Computed values

[PET-OMat-S (machine-learned potential)] ZrTiMoN3 (P3m1): incompressibility = 270 GPa
[optB86b-vdW] palladium (Fm-3m): incompressibility = 189 GPa; vs observed: bulk modulus 180.8 GPa (300 K)
[r2SCAN] dimagnesium germanide (Fm-3m), on the lattice of Mg2Sn: incompressibility = 25 GPa; vs observed: unstrained Mg2Ge (Fm-3m): bulk modulus 54.6 GPa (single crystal, from measured single-crystal elastic constants)
[PET-OMat-S (machine-learned potential)] AuCuSnBi (P3m1): incompressibility = 70 GPa
[SevenNet-0 (machine-learned potential)] LiTaO3 (Cmcm): incompressibility = 65 GPa; vs observed: LiTaO3 (trigonal, R3c): bulk modulus 126.36 GPa (298 K, Hill average of measured adiabatic single-crystal elastic constants)
[PET-OMat-S (machine-learned potential)] MnFe2PtNi8 (P4mm): incompressibility = 126 GPa
[rigid-ion Morse (force field)] Ba2ZrSnO6 (P4/mmm): incompressibility = 167 GPa
[MEAM (force field)] rock-salt TiN (Fm-3m): incompressibility = 299 GPa; vs observed: bulk modulus 325 GPa (cubic)
[LDA] wurtzite cadmium(II) telluride (P6_3mc): incompressibility = 46 GPa; vs observed: CdTe (F-43m): bulk modulus 42.1 GPa
[PET-OMat-S (machine-learned potential)] gallium monophosphide (P6_3mc), on the lattice of InP: incompressibility = 18 GPa; vs observed: unstrained GaP (F-43m): bulk modulus 89.3 GPa
[PBE] Mo (Im-3m): incompressibility = 260 GPa; vs observed: bulk modulus 263 GPa (bcc, polycrystal)
[PBEsol] B2 LaCd: incompressibility = 51 GPa
[PBE] Pt (Fm-3m): incompressibility = 246 GPa; vs observed: bulk modulus 278 GPa
[PBE] zinc silicon nitride (P-6m2): incompressibility = 179 GPa
[GFN1-xTB (tight binding)] B2NP (P-6m2) (remark: doubtful: it relaxed to a cell whose proportions differ from the given one's by over 8%): incompressibility = 108 GPa
[EAM (force field)] AlW6 (Fmmm): incompressibility = 224 GPa
[SevenNet-l3i5 (machine-learned potential)] B2 RuAl (Pm-3m): incompressibility = 208 GPa; vs observed: bulk modulus 208 GPa
[SevenNet-0 (machine-learned potential)] TiSnGe2O8 (Cmmm): incompressibility = 190 GPa
[PBE] Ru3Pt (Pm-3m): incompressibility = 295 GPa
[PBE] wurtzite beryllium selenide: incompressibility = 75 GPa; vs observed: BeSe (zincblende, F-43m): bulk modulus 92 GPa
[PET-MAD-S 1.6 (machine-learned potential)] K2MgF2Cl2 (I4/mmm): incompressibility = 28 GPa
[PET-MAD-S 1.6 (machine-learned potential)] InGaAsSb (R3m): incompressibility = 51 GPa
[MACE-MPA-0+D3(BJ) (machine-learned potential)] ordered AlSe0.875S0.125 (Cm): incompressibility = 34 GPa
[LDA] CoPtGe2 (P21): incompressibility = 151 GPa